Computed values

compound	symmetry	case	functional	remark	result	experiment
TaMo2	I4/mmm, tetragonal	-	PET-OMAD-S (machine-learned potential)	-	volume 16.0 Å³ per atom	-
KBa3	Fm-3m, cubic	-	LDA	-	volume 55.9 Å³ per atom	-
molybdenum (Mo)	Im-3m, cubic	-0.8% biaxial strain parallel to (001)	r²SCAN	-	phonon-limited resistivity at 300 K 5.2 μΩ cm	unstrained Mo (bcc, Im-3m): resistivity 5.03 μΩ cm (273 K)
magnesium aluminium oxide spinel	Fd-3m, cubic	uniaxial [001] strain of -1%	HSE06@PBE	-	calculated smallest direct gap 7.101 eV	-
TiPdGe	F-43m, cubic	P = 10 GPa	HSE03	-	calculated smallest direct gap 2.003 eV	-
shandite Rh3Sn2S2	-	-	PBE	-	volume 18.2 Å³ per atom	-
In2BP3	I-4m2, tetragonal	-	PET-OMAD-S (machine-learned potential)	without LO-TO splitting	highest zone-center phonon 597 cm⁻¹	-
zinc aluminate spinel	-	P = 6 GPa	PBEsol	-	volume 9.2 Å³ per atom	ZnAl2O4 (Fd-3m) at ambient pressure: volume 9.44 Å³/atom (diffraction)